Simulation summary

NH₄SnI₅ in R3m, No. 160, no spin; r2SCAN; formation energy -0.4 eV/atom
Fe₃VO₇ in R3m, No. 160; r2SCAN+U; largest atomic moment 3.85 μB; magnetisation 0.00 T; lead of parallel spins over the best other order -153.5 meV per magnetic atom
α-cesium lead bromide; r2SCAN; electronic permittivity by r2SCAN 4.27
TlInTeSe in Cm, No. 8; DD-r2SCANH with spin-orbit coupling; excess of the least direct gap over the band gap by DD-r2SCANH 0.15 eV
Eu2IrSn in R3m; r2SCAN; magnetic moment 3.4 μB/atom
Fe4Co3As in Im-3m; r2SCAN; largest atomic moment 2.80 μB; magnetisation 2.07 T; size of the spin polarisation at Fermi level 63 %; lead of parallel spins over the best other order 197 meV per magnetic atom
wurtzite boron phosphide; PBE; volume 12 Å³/atom [experimental value: BP (F-43m): volume 11.77 Å³/atom (diffraction)]
Pb3FeAs8O24 in C2/m; r2SCAN+U+rVV10 (remark: the magnetic order is undecided); largest atomic moment 3.67 μB; magnetisation 0.00 T; lead of parallel spins over the best other order -0.4 meV per magnetic atom